TiWC in P3m1 by DFT (r2SCAN) (remark: without LO-TO splitting) => highest phonon wavenumber at q = 0 (without LO–TO splitting) 677 cm⁻¹
ordered Cd0.6Zn0.4S0.6Se0.4 in R3m, #160, uniaxial strain ε = -4.5% along [1-100] by mBJ => theoretical smallest direct gap 2.466 eV
LiNi in Pm-3m, #221, using the LiAu cell parameters by DFT (PBE) (remark: doubtful) => magnetic moment per atom 0.0 μ_B/atom
GaAlN2O8 in C2 by revPBE => theoretical band-gap energy 4.3 eV
Fe3CoPdNi in Amm2, #38, uniaxial strain ε = +0.75% along [001] by MACE-MPA-0 (machine-learned potential) => volume 12 A^3/atom
ordered Sn0.3Ge0.7 in R3m, #160, (0001) plane strained biaxially by +2.25%, remaining dimensions unchanged by r²SCAN+rVV10 => DOS near E_F (about ±0.2 eV) 0.101 states/eV per atom
YTlBr4 in Cmmm, #65, uniaxial [001] strain of +2.25%, laterally clamped by PET-OMAD-S (machine-learned potential) => strain energy 1.960 meV per atom, uniaxial stress (tension positive) 0.731 GPa
NbWSSe3 in P3m1, #156 by DFT (LDA) (remark: doubtful: it includes the strain energy of another functional's geometry) => ΔE_f -0.8 eV atom⁻¹
Hf2ZrS2Se4, ultrathin sheet, biaxial in-plane strain ε = +2% by DFT (r2SCAN) => ionisation energy 6.2 eV
LaRu2Cd2B in P4/mmm, #123 by DFT (LDA) => volume 18 A^3/atom
IrRuNi2Si4 in Pm, #6 by DFT (PBE) => DOS near E_F (about ±0.2 eV) 0.395 states/eV per atom
Cd2SnSe2Te in P3m1, #156 by DFT (r2SCAN) => theoretical band-gap energy 0.0 eV
CaY2CrO6 in R-3, #148 by MACE-MPA-0 (machine-learned potential) => frequency of the lowest Γ-point optical mode (negative values denote imaginary frequencies) 131.7 cm⁻¹
InGaAsSb in R3m, +1% biaxial strain in the (10-10) plane by MACE-MPA-0 (machine-learned potential) => strain energy 1.456 meV per atom, average of the two in-plane principal stresses (tension taken as positive) 0.768 GPa
LaBiCr2O6 in R3, #146, under an applied pressure of 5 GPa by DFT (PBE) => volume 12 A^3/atom
SnGeO4 in P-421m, +3.38% shear strain between [100] and [001] by r²SCAN+rVV10 => theoretical band-gap energy 1.6 eV
NiAsSe3 in C2/m, #12 by rev-vdW-DF2 => d_min(Se–first shell) 2.410 Å, longest Se bond length in the first coordination shell 2.683 Å
rutile (titanium dioxide) by DFT (PBEsol) => low-frequency dielectric constant 441; vs lab value: static permittivity = 85 (rutile, ceramic, 99.5% TiO2)
rokühnite (H4FeO2Cl2) by DFT (PBE) => volume 13 A^3/atom; vs lab value: volume = 12.06 Å³/atom (diffraction)
SrYbMg4Sb4 in P2/m, #10 by DFT (PBEsol) => ΔE_f -0.7 eV atom⁻¹
NbAl5 in P6_322, #182, uniaxial strain ε = -0.8% along [0001] by AM05 => volume 16 A^3/atom
ordered In0.6Al0.4P0.4As0.6 in R3m, #160 by GFN1-xTB (tight binding) => arithmetic mean of the Voigt and Reuss shear moduli 19.16 GPa, E_VRH 52.15 GPa, C11 92.52 GPa, C12 51.00 GPa, C13 43.53 GPa, C33 99.45 GPa
ordered HgS0.5Te0.5 in P-4m2, #115 by DFT (PBEsol) (remark: doubtful) => arithmetic mean of the Voigt and Reuss shear moduli 11.94 GPa, E_VRH 33.16 GPa, C11 73.62 GPa, C12 31.69 GPa, C13 43.62 GPa, C33 59.56 GPa
neodymium cuprate in I4/mmm, #139, (001) plane strained biaxially by +1.5%, remaining dimensions unchanged by DFT (r2SCAN) => magnetic moment per atom 0.8 μ_B/atom